Simulation summary

cubic dimagnesium silicide, (111)-plane biaxial strain: +1% by N12 → volume 20 Å3/atom [measured: unstrained Mg2Si (Fm-3m): volume 21.34 Å³/atom (diffraction)]
Sc2Ru3Sn (Cmmm) by HSE06 hybrid DFT → volume 16 Å3/atom
Gd3GaO (Pm-3m), -1.2% uniaxial strain along [001] by GGA-PBEsol (remark: not the ground state) → volume 21 Å3/atom
Ti6Al2O (Fm-3m) by r²SCAN+D3(BJ) → volume 15 Å3/atom
LaIr2B2N (I4/mmm), uniaxial [001] strain of +0.8% by r2SCAN meta-GGA → volume 13 Å3/atom
Ga2AlP3 (P3m1) by DFT-LDA → volume 20 Å3/atom
WC-type molybdenum monophosphide, uniaxial [1-100] strain of +2.4% by DFT-LDA → volume 14 Å3/atom [measured: unstrained MoP (P-6m2): volume 14.35 Å³/atom (diffraction)]
ZnIn2Se4 (zinc indium selenide) (P-42m), (001)-plane biaxial strain: -2% by r²SCAN+D4 → volume 27 Å3/atom [measured: unstrained ZnIn2Se4 (I-4): volume 26.60 Å³/atom (diffraction)]